Calculated properties

Lu2C (P-3m1, no. 164) | LDA+SOC (remark: doubtful: it includes the strain energy of another functional's geometry) | formation energy: -0.3 eV/atom
La2CCl (R-3m, no. 166) | AM05 | formation energy: -1.0 eV/atom
ZrRuCoP2 (I-4m2, no. 119) | PET-OMat-S (machine-learned potential) | formation energy: -0.9 eV/atom
CaPbSe2 (P4/mmm, no. 123) | rSCAN | formation energy: -1.5 eV/atom
Al2NP (Pmn21, no. 31) | DFT (PBEsol) | formation energy: -0.8 eV/atom
La2TaNb3Co4 (C222, no. 21) | r2SCAN meta-GGA | formation energy: 0.0 eV/atom
calcium zirconium oxide (R-3, no. 148) | DFT (PBEsol) | formation energy: -3.4 eV/atom [experimental value: CaZrO3 (Pnma): formation enthalpy = -1767 kJ/mol (298 K, Kubaschewski's thermochemical tables)]
Ag6InSn (Fm-3m) | MS2 | formation energy: -0.1 eV/atom